DFT results

According to PBE, tetragonal Sc2ZnPb in P4/mmm (+3% strain applied along the [100] axis) has a calculated VBM–CBM gap of 0.00 eV.
According to optB88-vdW, orthorhombic ZnB4In in Pmmm has a calculated VBM–CBM gap of 0.00 eV.
At the PBEsol level, tetragonal KLaSn2O6 in P4/mmm (+3% biaxial strain parallel to (001)) shows a calculated VBM–CBM gap of 1.02 eV.
At the LDA level, tetragonal sodium ferrite in P41212 shows a calculated VBM–CBM gap of 1.21 eV.
At the GFN1-xTB (tight binding) level, monoclinic ordered Ge0.5Si2.5N4 in Pm (+2% strain applied along the [010] axis) shows a calculated VBM–CBM gap of 3.88 eV.
According to GW (G0W0@PBE), cubic K2TaSbO6 in Fm-3m has a calculated VBM–CBM gap of 4.48 eV.
According to vdW-DF-cx, WMoS2Se2 in Pm (+1.5% biaxial strain in the (001) plane) has a calculated VBM–CBM gap of 0.65 eV. Experiment gives WMoS2Se2 (alloy, P63/mmc) an optical gap of 1.74 eV (nanostructure, UV-Vis absorbance).
At the HSE06@PBE level, WMo3S6Se2 in Cm shows a calculated VBM–CBM gap of 1.36 eV.
At the PBE level, tetragonal Ba3Zr2S7 in I4/mmm shows a calculated VBM–CBM gap of 0.51 eV. Experimentally, Ba3Zr2S7 (P42/mnm) has a band gap of 1.28 eV (single crystal, 295 K, photoluminescence peak).
At the SCAN level, orthorhombic Ti4CoAl7 in Imm2 shows a calculated VBM–CBM gap of 0.00 eV.
At the HSE06 level, a sheet of Mn2AsPS6 shows a calculated VBM–CBM gap of 0.00 eV.
At the HSE06 level, rhombohedral GeSnSSe in R3m shows a calculated VBM–CBM gap of 0.31 eV.